Calculated properties

- Ir2ZnIn (Fm-3m, cubic): r2SCAN avg. Bader vol. (Ir) 18.9 Å³, avg. Bader vol. (Zn) 10.3 Å³, avg. Bader vol. (In) 12.7 Å³
- Sr3Ir2In3 (Cmcm, orthorhombic): r2SCAN modulus of elasticity in shear 18.3 GPa, E-modulus 49.2 GPa, Poisson coefficient 0.34, mass density 7.55 g/cm3, K 50.4 GPa, universal anisotropy index A^U 0.41
- Gd3UO7 (P-1, triclinic): r2SCAN+U shifted to the HSE06 gap refractive index n for 589 nm light polarised almost normal to the a–b plane 2.04, RI at 589 nm (vibration direction 27° from b) 2.09, RI at 589 nm (vibration direction 18° from a) 2.13
- C22H30MnN12O8 (P-1, triclinic): r2SCAN+rVV10 energy above the convex hull 190 meV atom⁻¹, E_coh per atom 4.75 eV per atom, mass density 1.63 g/cm3
- MgRhPdSb (F-43m, cubic): r2SCAN single-crystal elastic constant C11 149 GPa, single-crystal elastic constant C12 125 GPa, single-crystal elastic constant C44 62.9 GPa
- HfZrV2As2 (I4mm): r2SCAN V/N 16.6 Å³/atom
- Zr2NiPdAu2In2 (P-4m2, tetragonal): r2SCAN theoretical electronic band gap Eg with SOC included 0.00 eV
- La2Pd3PtGa2 (P3m1, trigonal): r2SCAN Fermi-level DOS projected onto La 5d orbitals (per eV per La atom) 0.56, Fermi-level DOS projected onto La 4f orbitals (per eV per La atom) 0.088, Fermi-level DOS projected onto Pd 4d orbitals (per eV per Pd atom) 0.15, Fermi-level DOS projected onto Pt 5d orbitals (per eV per Pt atom) 0.18, Fermi-level DOS projected onto Ga 4s orbitals (per eV per Ga atom) 0.046, Fermi-level DOS projected onto Ga 4p orbitals (per eV per Ga atom) 0.61
- Cs2Ti(IO3)6 (R-3, rhombohedral): r2SCAN V/N 17.2 Å³/atom; vs experiment: volume = 16.96 Å³/atom (296 K, diffraction)
- CaIr4In2Ge4 (I-42m): r2SCAN bulk modulus B0 149 GPa
- Cs6ZnS4 (P63mc, hexagonal): r2SCAN+rVV10 number of 5p electrons per cesium atom in filled states 5.9, DOS-weighted average of E − E_VBM over occupied Cs 5p states -8.41 eV, number of 3d electrons per zinc atom in filled states 10, DOS-weighted average of E − E_VBM over occupied Zn 3d states -5.36 eV, number of 3p electrons per sulfur atom in filled states 5.4, DOS-weighted average of E − E_VBM over occupied S 3p states -0.73 eV
- TiTa5Mn6 (Cmmm, orthorhombic): r2SCAN resistivity–mean free path product along the worst axis 15.8 ×10⁻¹⁶ Ω m²
- AgNb2Te4 (Pm, monoclinic): r2SCAN+rVV10 modulus of elasticity in shear 24.0 GPa, E-modulus 63.0 GPa, Poisson coefficient 0.31, mass density 7.37 g/cm3, K 55.0 GPa, universal anisotropy index A^U 1.2
- Mn3GaN (Pm-3m): r2SCAN Mn–N nearest-neighbor distance 2.00 Å, Mn–Ga nearest-neighbor distance 2.82 Å
- ZrPdIn5 (P4/mmm, tetragonal): r2SCAN Pd quadrupolar coupling magnitude 5.30 MHz, highest NQR transition frequency for Pd 1.59 MHz
- CsKPbF6 (P312): r2SCAN shifted to the HSE06 gap long-wavelength index of refraction 1.42, optical permittivity ε_opt 2.01, real part of the complex refractive index at 589 nm 1.43, zero-frequency electronic birefringence Δn(0) 0.011, Δn at 589 nm 0.012, constringence 51
- Zr4InSn (P4/mcc): r2SCAN interband ε2 at 0.5 eV 49, interband ε2 at 0.75 eV 32, interband ε2 at 1 eV 33, interband ε2 at 1.25 eV 22, interband ε2 at 1.5 eV 18, interband ε2 at 2 eV 19
- BiIn2TeO8 (Cmmm, orthorhombic): r2SCAN avg. Bader vol. (Bi) 15.8 Å³, avg. Bader vol. (In) 11.7 Å³, avg. Bader vol. (Te) 8.7 Å³, avg. Bader vol. (O) 13.7 Å³
- LiFeGe2O6 (C2/c, monoclinic): r2SCAN+U theoretical smallest direct gap 3.06 eV
- BaSrZnAl (R3m, rhombohedral): r2SCAN+rVV10 (remark: metallic, and in good metals electrons carry most of the heat) r²SCAN Wiedemann-Franz electronic thermal conductivity κel at 300 K 7.4 W/m·K, B/G 1.65, longitudinal sound velocity vL 2.93 km/s, transverse acoustic velocity 1.70 km/s, average acoustic velocity 1.88 km/s, θD 168 K, minimum lattice thermal conductivity κ_min 0.31 W/m·K
- Sc3RhPt2Ga3 (P-62m): r2SCAN (remark: metallic, and in good metals electrons carry most of the heat) B/G 2.92, longitudinal sound velocity vL 4.61 km/s, transverse acoustic velocity 2.23 km/s, average acoustic velocity 2.51 km/s, θD 291 K, minimum lattice thermal conductivity κ_min 0.77 W/m·K
- ordered Hg0.5Zn0.5Te (P-4m2, tetragonal): HSE06 theoretical E_gap 0.97 eV
- GaCrCl2F (P4/mmm, tetragonal): HSE06 theoretical E_gap 1.66 eV
- CuBr (Fm-3m): HSE06 theoretical smallest direct gap 3.71 eV, theoretical electronic band gap Eg with SOC included 1.96 eV; vs experiment: CuBr (cubic, F-43m): band gap = 2.94 eV (293 K); CuBr (γ, F-43m): band gap = 3.08 eV (0 K, direct)
- LuAgSe2 (P212121): r2SCAN energy above the convex hull 6 meV atom⁻¹, E_coh per atom 4.42 eV per atom, mass density 7.65 g/cm3; vs experiment: density = 7.64 g/cm³ (orthorhombic, AgErSe2 type, X-ray density)
- Ni5Si3 (Cmmm, orthorhombic): r2SCAN average imaginary part of the interband relative permittivity (800–2500 nm) 17
- PaTe3 (P21/m, monoclinic): r2SCAN+rVV10 E_form -0.88 eV per atom
- Be2As2O7 (C2/c, monoclinic): r2SCAN with spin–orbit coupling valence-band spin splitting 0.00 meV, valence-band spin-splitting strength αv 0.00 eV Å, magnitude of the conduction-band spin splitting 0.00 meV, conduction-band spin-splitting coefficient α 0.00 eV Å
- Sc8CO3N3 (R-3m, rhombohedral): r2SCAN Fermi-level DOS projected onto Sc 3d orbitals (per eV per Sc atom) 0.52, Fermi-level DOS projected onto C 2p orbitals (per eV per C atom) 0.012, Fermi-level DOS projected onto O 2p orbitals (per eV per O atom) 0.043, Fermi-level DOS projected onto N 2p orbitals (per eV per N atom) 0.042
- Ac(OH)2Cl (Pnma): r2SCAN energy above the convex hull 0.0 meV atom⁻¹, E_coh per atom 4.87 eV per atom, mass density 5.66 g/cm3, E_form (SOC) -2.337 eV per atom
- Y5Ru4Ag (P4/mmm): r2SCAN E_form -0.34 eV per atom
- CaMg9Au3 (C2/m, monoclinic): r2SCAN Fermi-level DOS including spin-orbit effects 0.42 per eV per atom